First-principles data

[r2SCAN meta-GGA] Na2CoO3 (space group Cmc21): theoretical minimum direct band gap = 1.18 eV
[DFT (PBEsol)] Li2Mg5Ni3O10 (space group P-1), compare: mixture: V_PBEsol = 8.88 A^3/atom, PBEsol formation enthalpy ΔH_f at 0 K = -1.960 eV per atom, maximum local magnetic moment (PBEsol) = 0.94 Bohr magnetons
[r2SCAN+rVV10] CaS2O3·6H2O (space group P-1): mean atomic volume = 9.1 A^3/atom [lab value: volume 9.61 Å³/atom (293 K, diffraction)]
[r2SCAN meta-GGA] Eu2InN (space group Cmcm): maximum local magnetic moment = 6.59 Bohr magnetons, saturation magnetic polarisation J_s = 0.00 T, abs((N_↑ − N_↓)/(N_↑ + N_↓)) at E_F = 0.0 %, FM stabilisation energy against the most favourable competing order = -7 meV per magnetic atom